First-principles data

Calculations on Ti substituting for Hf (TiHf) in Hf-Zn compound Hf2Zn in I4/mmm (sublattice concentration 1/18) with DFT (r2SCAN) yield a density of states within about 0.4 eV of the Fermi level of 0.644 states/eV per atom.

With DFT (r2SCAN), we obtain for CdSn3Se4 (cadmium tin selenide) in P4/mmm a volume of 26.2 Å³/atom.

Calculations on Na substituting for Pt (NaPt) in Pt-Cu compound PtCu3 in Pm-3m (12.5% Na-doped) with TM yield a density of states within about 0.4 eV of the Fermi level of 0.398 states/eV per atom.

With BEEF-vdW, we obtain for Sc substituting for Co (ScCo) in D019 Co3Mo (sublattice concentration 1/18) a density of states within about 0.4 eV of the Fermi level of 0.996 states/eV per atom, a spin polarisation near the Fermi level of -0.63 %, a net spin moment of the cell of 3.246 μB and a largest spin moment on one atom of 0.419 μB.

With hybrid DFT (HSE06), we obtain for the neutral Ru vacancy (VRu) (next to 3 Ga and 5 Ti) in Ti-Ru-Ga compound Ti2Ru3Ga in P-3m1 (cell size N_atoms = 36) a density of states within about 0.4 eV of the Fermi level of 0.394 states/eV per atom.

With optB88-vdW, we obtain for the neutral Rh vacancy (VRh) in Rh6SnSb (rhodium tin antimonide) in Fm-3m (32-atom supercell, elemental reference states) (remark: doubtful: it includes the strain energy of another functional's geometry) a formation energy of 0.90 eV.

With DFT (r2SCAN), we obtain for delta-Pd2Al3 in P-3m1 a density of states within about 0.4 eV of the Fermi level of 0.227 states/eV per atom.

With r2SCAN+rVV10, we obtain for SnGeS3 in P21/c a mean distance from S to its nearest neighbour of 2.217 Å.

With DFT (PBEsol), we obtain for Li substituting for Si in 3C-SiC in F-43m (1 in 27) (remark: doubtful) a largest spin moment on one atom of 0.022 μB.

Calculations on a (11-20)-oriented surface of Cu-Sn compound Cu3Sn in P63/mmc (13.7 Å thick) with DFT (LDA) yield a calculated band gap of 0.00 eV. As measured, bulk Cu3Sn (Cmcm) has a band gap of 0 eV (metallic, no gap).

Calculations on TiTaAlN (titanium tantalum aluminum nitride) in P-6m2 with DFT (r2SCAN) yield a volume of 13.4 Å³/atom.

With DFT (LDA), we obtain for the Au-Cu compound Au4Cu in I4/mmm a density of states within about 0.2 eV of the Fermi level of 0.268 states/eV per atom.

With DFT (LDA), we obtain for r-Al2Ti a density of states within about 0.4 eV of the Fermi level of 0.465 states/eV per atom.

With CHGNet 0.3.0 (machine-learned potential), we obtain for NbVO5 (niobium vanadium oxide) in P21/m a bulk modulus of 102 GPa.

With DFT (r2SCAN), we obtain for a (001)-oriented surface of MnGaGe (manganese gallium germanide) in I4/mmm (17.2 Å thick) a calculated band gap of 0.00 eV.

Calculations on a (100)-oriented surface of B5N4P in I-4 (6.0 Å thick) with hybrid DFT (HSE06) yield a calculated band gap of 2.25 eV.

With DFT (r2SCAN), we obtain for Zn substituting for Al (site 3 of 5) in InGa2Al5P8 in Pm (1 in 10) a lattice constant a of 6.425 Å, a lattice constant b of 3.858 Å, a lattice constant c of 13.57 Å, a mean distance from the doped site to its 4 nearest neighbours of 2.361 Å and a change in volume per atom of -0.271 %.

Calculations on SnHf4Se9Te in Cm with HSE06+D3 yield a calculated smallest direct gap of 1.016 eV.

Calculations on the (100) surface of TiRuSi in Pnma (12.1 Å film) with hybrid DFT (HSE06) yield a density of states within about 0.2 eV of the Fermi level of 0.478 states/eV per atom.

Calculations on a neutral As vacancy (site 6 of 6) in In3Ga4PAs6 in R3m (42-atom cell, from the pure elements) with DFT (r2SCAN) yield a formation energy of 2.52 eV.

With DFT (PBEsol), we obtain for LiCuAlGaSe4 in I-4 a formation energy of -0.73 eV/atom.

Calculations on a (100)-oriented surface of Nb-Ru-Ni-Al compound NbRuNiAl in I-4m2 (6.0 Å thick) with DFT (PBEsol) yield a density of states within about 0.2 eV of the Fermi level of 0.887 states/eV per atom.

Calculations on P substituting for Sn (PSn) in Nb-Fe-Pt-Sn compound Nb2FePtSn2 in Fdd2 (sublattice concentration 1/8) with PET-OMat-S (machine-learned potential) yield a substitution energy of -0.08 eV.

With SevenNet-l3i5 (machine-learned potential), we obtain for Zn2HgSSe2 in I-4m2 a lowest optical phonon at the zone centre (negative if imaginary) of 30.98 cm⁻¹.